Computed values

* Ga2Al3N5 (space group Imm2), at 10 GPa: GGA-PBEsol cell volume per atom 10.3 Å³/atom
* ordered PtSe$_{1.5}$Te$_{0.5}$ (space group P3m1), -1% uniaxial strain parallel to [1$\bar{1}$00]: optPBE-vdW cell volume per atom 23.0 Å³/atom
* Al$_2$GeSe (space group I$\bar{4}$2d), biaxial ε$_∥$ = +2%, (001) plane: DFT-LDA cell volume per atom 23.6 Å³/atom
* BaSrZn2Sn2 (space group P-3m1): HSE cell volume per atom 30.1 Å³/atom
* CrB-type YGe (space group Cmcm), -1.2% uniaxial strain parallel to [100]: MS-B86bl cell volume per atom 22.6 Å³/atom
* Hg$_2$Li$_2$RbCsS$_4$ (space group Cmm2): AM05 cell volume per atom 25.7 Å³/atom
* intermetallic LaGaAl (space group P$\bar{6}$m2): PET-OMat-S (machine-learned potential) cell volume per atom 24.7 Å³/atom
* Mg2ZnO3 (space group P4/nmm), +1.5% uniaxial strain along [100]: vdW-DF2 cell volume per atom 10.2 Å³/atom
* TiRhAs (titanium rhodium arsenide) (space group F$\bar{4}$3m), -1% uniaxial strain parallel to [111]: GGA-PBEsol cell volume per atom 16.4 Å³/atom [experiment: unstrained TiRhAs (Pnma): volume = 14.88 Å³/atom (diffraction)]
* intermetallic HfWCu$_4$ (space group F$\bar{4}$3m): HSE (remark: doubtful) cell volume per atom 14.1 Å³/atom
* SnGe$_2$Se$_6$ (space group C2/m): rVV10 cell volume per atom 24.8 Å³/atom
* MoW3Ir2Ni2 (space group Fmm2): optPBE-vdW cell volume per atom 14.5 Å³/atom